DFT results

Within LDA, B1 strontium monoselenide is found to have a theoretical Eg (direct) of 2.648 eV. In experiments on SrSe (Fm-3m), the smallest direct gap is 4.47 eV (single crystal, optical spectra). ordered CdS0.5Se0.5 (P3m1) ((0001) plane strained biaxially by +1%, remaining dimensions unchanged) was studied in GGA-PBEsol, where its theoretical Eg (direct) equals 0.484 eV. Ga4PAs3 (Amm2) (on the lattice of Al4PAs3) was studied in B3LYP, where its theoretical Eg (direct) equals 1.810 eV. Measurements on Ga4PAs3 (alloy, F-43m) find a band gap of 1.72 eV (film, photoluminescence). Within PBEsol+D3(BJ), magnesium monoxide (Fm-3m) ([111] axis strained uniaxially by -3%) is found to have a theoretical Eg (direct) of 4.686 eV. In experiments on unstrained MgO (Fm-3m), the band gap is 7.7 eV (approximate). Within HSE, Cs4PCl (P-6m2) is found to have a theoretical Eg (direct) of 1.095 eV. ordered Sc0.5Al0.5N (P3m1) (pressurized to 16 GPa) was studied in rSCAN, where its theoretical Eg (direct) equals 2.562 eV. K2NiF4-type Sr2ZrO4 ([001] axis strained uniaxially by -1.6%) was studied in HSE06@PBE, where its theoretical Eg (direct) equals 5.185 eV. Within PBE0@PBE, layered hexagonal aluminium nitride (P6_3/mmc) is found to have a theoretical Eg (direct) of 5.334 eV. In experiments on AlN (F-43m), the smallest direct gap is 5.93 eV (film, spectroscopic ellipsometry).